LaWMo₃N₅ in P4mm was studied in r2SCAN, where its G equals 174 GPa and its E equals 424 GPa.
CaFe₁₁O₁₆ in P1 was studied in r²SCAN+U, where its formation enthalpy equals -1.76 eV atom⁻¹.
Within r²SCAN+rVV10, LiNbO3-type ZnSnO₃ in R3c is found to have a calculated energy band gap of 2.01 eV. Measurements on it find a band gap of 3.4 eV.
NaAgAs2S4 in P1 was studied in r2SCAN, where its average volume per atom equals 22.5 Å³/atom.
Cs₂LuAlO₄ in I4̄ was studied in HSE06, where its magnetic moment equals 0.00 μB per atom.
Ba₂BiCoO₆ in C2/m was studied in r2SCAN, where its formation enthalpy equals -1.95 eV atom⁻¹.
Within r²SCAN0, RbTlCa₂F₆ in Fm3̄m is found to have a formation enthalpy of -3.55 eV atom⁻¹.
Within r2SCAN, CsK₂ in P6₃/mmc is found to have a magnetic moment of 0.00 μB per atom.
Within r²SCAN+U, with Ho³⁺ and U = 5 eV, Ho₂NBr₃ in C2/m (U: 5, valence: 3) is found to have a position of the highest occupied 4f level (r2SCAN+U) of -4.2 eV and a bottom of the unoccupied 4f states (r2SCAN+U) of 3.7 eV.
Ba2ThMoO6 in I4/m was studied in r2SCAN, where its calculated smallest direct gap equals 0.18 eV.
Within HSE06, MnVO₃ in Pna2₁ is found to have a HSE06 band gap of 1.27 eV.
Within r2SCAN, B2 CaO is found to have a magnetic moment of 0.00 μB per atom.
Within r2SCAN, BaV₂F₇ in C2/c is found to have a formation enthalpy of -3.54 eV atom⁻¹.
Within HSE06, paraelectric SbSI is found to have a calculated smallest direct gap of 2.39 eV. Measurements on it find a smallest direct gap of 1.88 eV (paraelectric, along c, 298 K, E parallel to c, absorption edge).
Within PBE, Cs₂LiInBi₂ in Ibam is found to have a formation enthalpy of -0.44 eV atom⁻¹.
AlAsO₄ in P2₁/c was studied in PBE, where its calculated energy band gap equals 1.56 eV.
Within r²SCAN+U, AlMoO(PO₄)₂ in I4cm is found to have an average volume per atom of 13.2 Å³/atom. In the lab, AlMoO(PO4)2 (P4/ncc) shows a volume of 12.96 Å³/atom (diffraction).
vacancy-ordered double perovskite K₂PdBr₆ was studied in PBE, where its magnetic moment equals 0.00 μB per atom.
BaB2Se4 in P4/nbm was studied in PBE, where its formation enthalpy equals -0.72 eV atom⁻¹.
Within r²SCAN+U, FeAl₃O₆ in Pc is found to have a formation enthalpy of -2.95 eV atom⁻¹.
wurtzite InP in P6₃mc was studied in r2SCAN, where its calculated smallest direct gap equals 1.10 eV. Experimentally, InP (P63mc) has a band gap of 1.42 eV (nanostructure, 300 K, photoluminescence).
Within r2SCAN, Ag₃Mn₂O₈ in C2/m is found to have a formation enthalpy of -0.92 eV atom⁻¹.
Within PBE, W₂FeCoP₂ in Pmc2₁ is found to have an average volume per atom of 12.2 Å³/atom.
MnVO3(PO4) in P1 was studied in r²SCAN+U, where its formation enthalpy equals -2.18 eV atom⁻¹.
Within r²SCAN+D4, CS2 in Cmce is found to have a calculated smallest direct gap of 3.28 eV.
Within r2SCAN, Sc₂Mn₃Rh in P6₃/mmc is found to have a maximum local magnetic moment of 3.51 μB, a μ0M of 0.29 T, a magnitude of the spin polarization at the Fermi level of 20 % and an energetic preference for ferromagnetism over the lowest-lying alternative ordering of -163.7 meV per magnetic atom.
Bi₂Th₃O₇Se₂ in R3̄m was studied in r²SCAN+rVV10, where its magnetic moment equals 0.00 μB per atom.
MgCo₃B₂ in P6₂22 (NSP calculation) was studied in r2SCAN, where its average volume per atom equals 9.6 Å³/atom.
AcVO₄ in I4₁/amd was studied in HSE06, where its calculated energy band gap equals 4.67 eV.
Within r2SCAN, DyMnC2 in Amm2 (remark: 4f levels left out) is found to have a calculated energy band gap of 0.00 eV.
Mn₂GaAl in P4/mmm was studied in r2SCAN, where its formation enthalpy equals -0.28 eV atom⁻¹.
Cs₃Tl₃Bi₂ in Cmcm was studied in PBE, where its calculated smallest direct gap equals 0.68 eV.